Computed values

SOGGA gives rutile GeO2 (P42/mnm) a volume of 9.4 Å³ per atom. In the lab, GeO2 (P42/mnm) shows a volume of 9.23 Å³/atom (diffraction).
DD-RSH-CAM gives Al5N6Sc (#115) (-0.8% isotropic strain within the (110) plane) a calculated band gap of 4.61 eV.
MACE-MPA-0 (machine-learned potential) predicts that As3Cd3HgPSb4 (#160) has a formation energy of 0.10 eV per atom.
PET-OMat-S (machine-learned potential) predicts that MgPb2Se4Sn (#12) has a volume of 27.2 Å³ per atom.
SevenNet-l3i5 (machine-learned potential) predicts that L12 Pd3Ti (-1% isotropic strain within the (001) plane) (remark: without LO-TO splitting) has a highest zone-center phonon of 218 cm⁻¹.
r2SCAN meta-GGA gives Be3S2Se4Zn3 (#8) a volume of 18.9 Å³ per atom.
DSH predicts that Cd4MgS4Se (#160) (+2.4% equibiaxial strain in (11-20), other strain components zero) has a calculated band gap of 2.18 eV.
HSE06 hybrid DFT gives AlSbO2 (C2/m) a volume of 12.7 Å³ per atom.
PBEsol+D3(BJ) gives gallium sesquiselenide (Ga2Se3) (#109) (-1.2% isotropic strain within the (001) plane) an energy relative to the unstrained cell of 2.127 meV/atom and a mean in-plane stress, positive in tension of -1.040 GPa.
DFT (PBEsol) gives BaCdO2 (#166) a static dielectric constant of 26.5.
GAM gives strontium dioxide (SrO2) (#63) (uniaxially strained by -1% along [100]) a static dielectric constant of 7.2.
HSE06 hybrid DFT gives FeNi5 (#65) (remark: without LO-TO splitting) a highest zone-center phonon of 283 cm⁻¹.
LAK predicts that MoTaW2 (#216) has a volume of 16.7 Å³ per atom.
r2SCAN meta-GGA predicts that TiNb2MoN4 (P3m1) has a density of states within about 0.2 eV of the Fermi level of 0.433 states/eV per atom, a shear modulus (Hill average) of 209.7 GPa, a Young's modulus (Hill average) of 516.8 GPa, an elastic constant C11 of 549.1 GPa, an elastic constant C12 of 191.7 GPa and an elastic constant C13 of 167.5 GPa.
rSCAN predicts that CN3Ti2V2 (#44) has a density of states within about 0.2 eV of the Fermi level of 0.579 states/eV per atom.
DFT-LDA gives CdSeTe2Zn2 (#3) (ε = +2.4% along [010], all other strain components zero) an energy relative to the unstrained cell of 4.374 meV/atom and a uniaxial stress, positive in tension of 2.334 GPa.
r2SCAN meta-GGA gives AsHgKSr (#216) a hole mass (harmonic mean over directions) of 0.260 m_e.
HSE06 hybrid DFT gives Cd4Mg2Se5Te (#156) (pressurized to 0.5 GPa) a calculated band gap of 1.07 eV.
DFT-LDA gives Ge4Mn (#229) a density of states within about 0.4 eV of the Fermi level of 0.673 states/eV per atom, a spin polarisation near the Fermi level of 3.59 % and a largest spin moment on one atom of 2.306 μB.
evGW@r2SCAN predicts that Bi2HfO6Sr (#146) (pressurized to 4 GPa) has a calculated smallest direct gap of 4.442 eV.
HSE12 predicts that beta-bismuth tetratitanate (uniaxially strained by -1% along [010]) has a calculated band gap of 4.04 eV. In experiments on unstrained Bi2Ti4O11 (monoclinic, C2/c), the optical gap is 3.24 eV (powder, UV-Vis diffuse reflectance).
WC gives CsKLi2Te2 (#99) a volume of 32.4 Å³ per atom.
r2SCAN meta-GGA gives CaO8Sc4Sr (#216) (+0.75% isotropic strain within the (110) plane) an energy relative to the unstrained cell of 1.095 meV/atom and a mean in-plane stress, positive in tension of 1.704 GPa.
HSE06 hybrid DFT predicts that orthorhombic barium silicide (+0.8% isotropic strain within the (010) plane) has a calculated smallest direct gap of 1.518 eV. When BaSi2 (Pnma) is measured, the smallest direct gap is 1.39 eV (film, 500 nm, 295 K, direct absorption edge from photocurrent spectrum).
DFT (PBEsol) predicts that GaInS2 (#160) (remark: doubtful: it relaxed to a cell whose proportions differ from the given one's by over 8%) has a formation energy of -0.48 eV per atom.
HSE06 hybrid DFT predicts that Al4AsN2Sb (#25) has a density of states within about 0.2 eV of the Fermi level of 0.136 states/eV per atom.
MACE-MPA-0 (machine-learned potential) predicts that CsLaTe2 (#160) has a volume of 44.6 Å³ per atom.
r2SCAN meta-GGA predicts that Ti4NiPd (Cmmm) has a volume of 15.2 Å³ per atom.
PET-OMAD-S (machine-learned potential) gives V2MoSi (P42/mmc) a bulk modulus of 210 GPa.
HSE06 hybrid DFT predicts that BrFRb (#139) (fixed RbIF cell) has a lowest optical phonon at the zone centre (negative if imaginary) of -43.39 cm⁻¹.
r2SCAN meta-GGA gives Cu2GaTi (#225) a volume of 13.2 Å³ per atom.
HSE06 hybrid DFT predicts that CaO (F-43m) has a calculated band gap of 4.73 eV. As measured, CaO (Fm-3m) has a band gap of 6.9 eV (direct, from optical data).